First-principles data

Q: What does HSE06 give for CaBiAsO6 (P312) (+1% biaxial strain in the (11-20) plane, other dimensions held)?
A: The theoretical band gap is 3.2 eV.

Task: estimate the TASK result for cadmium(II) sulfide (CdS) (R3m).
Answer: theoretical band gap 2.7 eV
As measured, CdS (P63mc) has a band gap of 2.4 eV (bulk).

Q: What does RS-DDH give for β-gallium(III) nitride (+3% biaxial strain parallel to (110))?
A: The theoretical band gap is 2.5 eV.
Experiment gives unstrained GaN (zincblende, F-43m) a band gap of 3.3 eV (0 K).

Task: estimate the PBEsol result for NaBa2AgBr6 (R3) (at 1 GPa).
Answer: theoretical band gap 2.9 eV

Q: What does SCAN+rVV10 give for YPd (Cmcm)?
A: The theoretical band gap is 0.0 eV.

Q: What does HSE06 give for Ca2GaSn (P4/mmm)?
A: The theoretical band gap is 0.0 eV.

Task: estimate the HISS result for RhAgCs2H6 (P-3m1).
Answer: theoretical band gap 4.1 eV

Task: estimate the GW (G0W0 from r2SCAN) result for AlBP2 (Pmn21).
Answer: theoretical band gap 1.5 eV

Task: estimate the mBEEF result for Al2CaC2 (P-3m1) (-3.6% biaxial strain parallel to (0001)).
Answer: theoretical band gap 1.2 eV

Task: estimate the PBEsol result for ZnCdSn3O8 (Cm).
Answer: theoretical band gap 1.2 eV

Task: estimate the rVV10 result for nickel(II) perrhenate (NiRe2O8) (P-3m1).
Answer: theoretical band gap 1.7 eV

Task: estimate the PBEsol result for CuAu-ordered GaAlN2 (P-4m2).
Answer: theoretical band gap 2.8 eV

Q: What does GLLB-SC give for NaTe (P63/mmc)?
A: The theoretical band gap is 0.9 eV.

Task: estimate the HSE06 result for PbNiCu2O4 (P2/m) (at the lattice parameters of Cu2NiSnO4).
Answer: theoretical band gap 1.1 eV

Task: estimate the HSE06 result for Pd3PtMo2 (Pmm2).
Answer: theoretical band gap 0.0 eV

Task: estimate the LDA result for TaSe2 (P-6m2) (-1% biaxial strain in the (0001) plane).
Answer: theoretical band gap 0.0 eV
In experiments on unstrained TaSe2 (P63/mmc), the band gap is 0 eV (a metal, no gap).

Task: estimate the r2SCAN result for CaSe2 (C2/c).
Answer: theoretical band gap 0.6 eV

Task: estimate the PBEsol result for OsSc2Zn3 (P4/mmm) (at the lattice parameters of Mg3Sc2Os).
Answer: theoretical band gap 0.0 eV

Q: What does LAK give for Al2Ag2S2TeSe (P1)?
A: The theoretical band gap is 2.3 eV.

Task: estimate the TPSS result for Lu4NO3 (Pm-3m).
Answer: theoretical band gap 0.0 eV

Task: estimate the LDA result for InAlSTe (Pm).
Answer: theoretical band gap 0.6 eV

Q: What does HSE06 give for Ga4InSb3Te3 (Pmm2)?
A: The theoretical band gap is 0.8 eV.

Q: What does LDA give for TaNbSi2C4 (P3m1) (-2.4% [11-20] uniaxial strain)?
A: The theoretical band gap is 0.0 eV.

Task: estimate the PBEsol0 result for In3As2N (I-4m2) (remark: doubtful: the run may have ended in a false, metastable or unconverged electronic or spin state).
Answer: theoretical band gap 0.5 eV